Calculated properties

When TiO [P-62m] (-1.6% biaxial strain in the (10-10) plane) is calculated with GGA-PBEsol, the volume per atom is 9.9 Å³/atom. In experiments on unstrained TiO (Fm-3m), the volume is 9.89 Å³/atom (diffraction).